| compound | space group | system | functional | remark | result | experiment |
|---|---|---|---|---|---|---|
| NiAs-type CrTe | - | - | BLYP | - | volume 25.4 Å³ per atom | volume = 21.31 Å³/atom (diffraction) |
| PbZnSe2 | R-3m | on the lattice of PbZnS2 | PBEsol | - | mean distance to the nearest neighbour 2.654 Å; mean distance from the Se site to its 3 nearest neighbours 2.571 Å | - |
| 1T-ZrTe<sub>2</sub> | #164 | - | rVV10 | - | bulk modulus 30 GPa | - |
| Fe2BiCl | - | sheet | PBEsol | - | largest spin moment on one atom 2.501 μB | - |
| Na2VFeO4 | C2 | - | PBE+U | - | lattice constant a 10.98 Å; lattice constant b 9.248 Å; lattice constant c 5.296 Å; β of the conventional cell 99.30 ° | - |
| PbAg<sub>4</sub>Sb<sub>2</sub> | #166 | on the lattice of NaAg4Sb2 | PBE | - | mean distance to the nearest neighbour 2.928 Å; mean distance from the Pb site to its 14 nearest neighbours 3.591 Å | - |
| Ru2IrCo | P3m1 | +2% biaxial strain in the (0001) plane | PBE | - | strain normal to the (0001) plane -1.218 % | - |
| Sr<sub>6</sub>SnPbO<sub>2</sub> | #123 | P4/mmm order with 33% unlike pairs | PET-MAD-S 1.6 (machine-learned potential) | - | volume 27.5 Å³ per atom | - |
| Ni3NCl3 | Pm-3m | - | PBEsol | - | density of states within about 0.2 eV of the Fermi level 0.679 states/eV per atom | - |
| SrFeO2 | P4/mmm | spins alternating (110) planes | LDA | doubtful | density of states within about 0.4 eV of the Fermi level 0.925 states/eV per atom; energy relative to the ferromagnetic start 241.8 meV per Fe atom | - |
| B1 ScS | - | -0.75% biaxial strain in the (110) plane | BLYP | - | volume 18.6 Å³ per atom | unstrained ScS (Fm-3m): volume = 17.23 Å³/atom (diffraction) |
| AlGe<sub>2</sub>TaO<sub>6</sub> | #123 | on the lattice of ScGe2TaO6 | PBEsol | - | mean distance to the nearest neighbour 2.085 Å; mean distance from the Al site to its 6 nearest neighbours 1.976 Å | - |
| ordered Cd<sub>0.5</sub>Hg<sub>0.5</sub>I<sub>2</sub> | #115 | - | LDA | - | hole mass (harmonic mean over directions) 0.474 m_e; shear modulus (Hill average) 6.73 GPa; Young's modulus (Hill average) 17.83 GPa; elastic constant C11 35.37 GPa; elastic constant C12 7.14 GPa | - |
| AlSb | - | - | GW (G0W0@PBE) | - | calculated band gap 1.66 eV | band gap = 1.6 eV (sphalerite, 298 K) |
| ZnGaAl | #166 | - | PET-OMat-S (machine-learned potential) | - | elastic constant C11 81.35 GPa; elastic constant C12 49.51 GPa; elastic constant C13 40.66 GPa; elastic constant C33 83.99 GPa; elastic constant C44 -1.93 GPa | - |
| WSSe | - | 2D sheet | PBEsol | - | mean in-plane Young's modulus of the sheet 124.5 N/m | - |